Computed values

| Crystal | Space group | Functional | Result | lab value |
|---|---|---|---|---|
| calcite-type FeBO₃ | - | HSE | spin magnetic moment μS on the iron atom 4.10 Bohr magnetons | ordered moment 4.7 μB (for Fe, 77 K) |
| orthorhombic Fe₂TiO₄ | Imma | DFT-LDA | spin magnetic moment μS on the iron atom 2.88 Bohr magnetons | Fe2TiO4 (phase not stated): ordered moment 4.2 μB (for Fe, 4.2 K) |
| monoclinic K₂FeGe₃Se₈ | P2₁ | r2SCAN0 | spin magnetic moment μS on the iron atom 3.56 Bohr magnetons | - |
| inverse Heusler Fe₂CoSi | F-43m | RPBE | spin magnetic moment μS on the iron atom 2.69 Bohr magnetons; spin magnetic moment μS on the cobalt atom 1.07 Bohr magnetons | - |
| orthorhombic Ba₂BiFeS₅ | Pnma | DFT-LDA | spin magnetic moment μS on the iron atom 2.98 Bohr magnetons | ordered moment 3.78 μB (orthorhombic Pnma, for Fe, neutron powder diffraction) |
| PbO-type FeTe | - | vdW-DF2 | spin magnetic moment μS on the iron atom 2.60 Bohr magnetons | ordered moment 2 μB (for Fe, approximate value, slight excess Fe, neutron diffraction) |
| Fe2(SeO3)3 | P63/m | vdW-DF-cx | spin magnetic moment μS on the iron atom 3.63 Bohr magnetons | - |
| L12 FePt₃ | Pm-3m | RPBE | spin magnetic moment μS on the iron atom 3.38 Bohr magnetons; spin magnetic moment μS on the platinum atom 0.00 Bohr magnetons | ordered moment 3.3 μB (for Fe, neutron diffraction) |
| ferberite (FeWO₄) | - | GGA-PBE | spin magnetic moment μS on the iron atom 3.32 Bohr magnetons | ordered moment 4.75 μB (for Fe, 30 K, neutron powder diffraction) |
| orthorhombic Fe₃Al₂Si₄ | Cmcm | vdW-DF2 | spin magnetic moment μS on the iron atom 0.00 Bohr magnetons | - |
| La4FeSb2S10 | Pbcm | r2SCAN+D3 | spin magnetic moment μS on the iron atom 3.16 Bohr magnetons | - |
| Fe2MnGa | Fm-3m | BLYP | spin magnetic moment μS on the iron atom 0.07 Bohr magnetons; spin magnetic moment μS on the manganese atom 2.34 Bohr magnetons | - |